* TiNbSi4 (space group #22): PET-OMat-S (machine-learned potential) (remark: without LO-TO splitting) highest phonon wavenumber at q = 0 (without LO–TO splitting) 415 cm^-1
* ScAgP2S6 (space group #163), two-dimensional (2D) nanosheet, 2-layer: HSE06 hybrid DFT calculated direct band gap 3.063 eV
* GeSi11 (space group #115): DFT-LDA calculated width of the largest electronic gap close to E_F 0.462 eV, calculated E_gap (HOMO-LUMO) 0.462 eV
* Ca3Rh4Sn13 (space group Pm-3n): r2SCAN meta-GGA near-Fermi-level density of states (DOS, window half-width ≈ 0.4 eV) 0.376 states/eV per atom
* Ni2PClBr2 (space group Pmm2): DFT-LDA net magnetization 0.19 μB/atom
* 3R-WS2 (space group R3m), sheet, 2 layers: r2SCAN meta-GGA (remark: doubtful) ionisation energy 5.38 eV [expt.: WS2 (R3m): ionisation energy 5.74 eV (film, 1 layer)]
* ZrTaC2 (space group R-3m), neutral Zr-on-Ta antisite, 28-atom cell: rSCAN near-Fermi-level density of states (DOS, window half-width ≈ 0.4 eV) 0.255 states/eV per atom
* ordered Pt2Ge0.5Si0.5 (space group #12), (010) slab, thickness t = 6.0 Å: GGA-PBE surface energy γ 1.33 J/m^2
* ordered TiNiSi0.25Ge0.75 (space group #215): GGA-PBEsol G_Hill 93.09 GPa, Young's modulus E in the Hill approximation 234.6 GPa, largest normal-mode wavenumber at the simulation cell's Brillouin-zone center 363.6 cm^-1, excess enthalpy over a mechanical mixture of F-43m TiNiSi and F-43m TiNiGe -0.213 meV per atom, Poisson's ratio from the Hill-averaged bulk and shear moduli 0.260, longitudinal sound speed in the polycrystalline material 6.669 km/s
* CdGeAs2, (110)-oriented film, thickness: approx. 8 Å, indexing: ordered cell, substitution: N for outermost As: r2SCAN meta-GGA calculated bandgap energy 0.78 eV
* HfSnO4 (space group Pnc2), (010) surface, 7.3 Å film: GGA-PBE ionisation energy 7.63 eV
* VAsBr (space group #156), two-dimensional (2D) nanosheet, 3-layer: PBE+D3(BJ) energy of cleavage 0.70 J/m^2
* KLaSiS4 (space group P21/m), Ba substituting for La, 1 in 4: PET-MAD-S 1.6 (machine-learned potential) energy of substitution 1.71 eV
* ordered InGa0.5Sc1.5AsN4 (space group #6): r2SCAN meta-GGA theoretical density 4.989 g/cm3, mean nearest-neighbour distance 1.996 Å, unit-cell parameter a 6.380 Å, b lattice parameter 3.416 Å, lattice constant c 10.64 Å, lattice angle β of the conventional cell 92.35 °
* TaSiC2 (space group #160): AM05 (remark: doubtful: the average over energy may be far from the value at the Fermi level itself, and can even change the other way) near-Fermi-level density of states (DOS, window half-width ≈ 0.4 eV) 0.345 states/eV per atom
* Hf2ZrSe6 (space group #164), V_Se^{0} (site 1 of 3), periodic cell with 36 atoms: PBE+D3(BJ) (remark: doubtful: the moment doesn't fit the electron count, so bands are partly filled on this k-mesh) net μ_spin per cell 1.262 μ_B, max. atomic spin moment m_s 0.173 μ_B
* MoCoSi (space group #216), (110) slab, thickness t = 9.7 Å: optB86b-vdW (remark: doubtful: it includes the strain energy of another functional's geometry) surface energy γ 2.13 J/m^2
* HgTeWO6 (space group #113), (100) slab, thickness t = 8.0 Å: GGA-PBE ionisation energy 7.43 eV
* Ge3Si3N8 (space group C2), O substituting for N (site 2 of 4), 1 in 16: GGA-PBEsol calculated width of the largest electronic gap close to E_F 1.217 eV, calculated E_gap (HOMO-LUMO) 0.027 eV
* Tl2Ga2Se2TeS (space group Fmm2): GGA-PBEsol volume 25.9 Å³ per atom
* NbWSe4 (space group #187), V_Se^{0} (next to 3 W), 24-atom supercell, referenced to the pure elements: rev-vdW-DF2 defect formation energy 3.44 eV
* body-centered tetragonal In, (100) slab, thickness t = 6.7 Å: DFT-LDA (remark: doubtful) near-Fermi-level density of states (DOS, window half-width ≈ 0.2 eV) 0.509 states/eV per atom
* HfZr2Se6 (space group #148), two-dimensional (2D) nanosheet, 2-layer: PBE+D3(BJ) energy of cleavage 0.46 J/m^2
* In2VPO8 (space group Amm2): DFT-LDA harmonic average of the effective mass of holes over crystal directions 1.645 m_0
* Pb3Sn2S4Se (space group #160), (11-20) slab, thickness t = 4.2 Å: WC calculated bandgap energy 1.46 eV
* LaTi2TaO8 (space group #119), (100) slab, thickness t = 3.5 Å: GGA-PBE mean nearest-neighbour distance 1.862 Å, height difference between the highest and lowest nuclei in the film 2.610 Å, minimum atomic pair distance r_min 1.766 Å
* TiTaSi4 (space group #38), (010) slab, thickness t = 7.1 Å: GGA-PBE work function 4.66 eV
* Hf2ZrW2N5 (space group #44): PET-OMat-S (machine-learned potential) largest normal-mode wavenumber at the simulation cell's Brillouin-zone center 621.1 cm^-1
* LiAuO (space group #67), V_Au^{0}, 24-atom supercell, referenced to the pure elements: MACE-MPA-0 (machine-learned potential) defect formation energy 0.48 eV
* Cs5RbCl6 (space group #164), (10-10) slab, thickness t = 4.2 Å: GGA-PBEsol ionisation energy 4.94 eV
* Bi2Te3 (space group #166), two-dimensional (2D) nanosheet, 3-layer: PBE+D3(BJ) conduction band minimum below the vacuum level 4.43 eV [expt.: Bi2Te3 (R-3m): electron affinity 5.2 eV]
* Pb2TiNbO6 (space group #123), F_O (next to 1 Nb and 1 Ti), 1/18 substitution: SevenNet-0 (machine-learned potential) energy of substitution 0.10 eV